formula & symmetry & case & method & mean atomic volume [A^3/atom] & experimental value \\
\hline
LaAu$_{2}$Si$_{2}$ & I4/mmm & - & PET-OMat-S (machine-learned potential) & 20.4 & volume = 19.15 Å³/atom (diffraction) \\
Ti4Fe & I4/m & +1.6% biaxial strain in the (001) plane & HSE & 15.7 & - \\
Sc$_{2}$Cu$_{2}$Zn & Immm & - & r²SCAN & 16.7 & - \\
MgCd$_{4}$SeS$_{4}$ & I$\bar{4}$ & - & r²SCAN & 25.4 & - \\
Cd$_{2}$OTe & I$\bar{4}$2d & +3% isotropic strain within the (001) plane & GGA-PBEsol & 23.4 & - \\
ZnMg$_{3}$ & P$\bar{6}$m2 & - & DFT-LDA & 19.4 & - \\
Ga2SSe2 & I41md & - & DFT-LDA & 26.3 & - \\
IrAgCuGa & F$\bar{4}$3m & - & DFT-LDA & 13.5 & - \\
LiH$_{2}$N & P$\bar{4}$2$_{1}$m & - & r²SCAN+D3(BJ) & 7.1 & LiH2N (I-4): volume = 8.13 Å³/atom (diffraction) \\
In$_{3}$As$_{2}$ & R$\bar{3}$m & - & PET-OMAD-S (machine-learned potential) & 23.8 & - \\
Ga2AsP & Cmmm & - & HSE & 22.8 & - \\
RaO & P6$_{3}$/mmc & - & PET-MAD-S 1.6+D3(BJ) (machine-learned potential) & 22.3 & - \\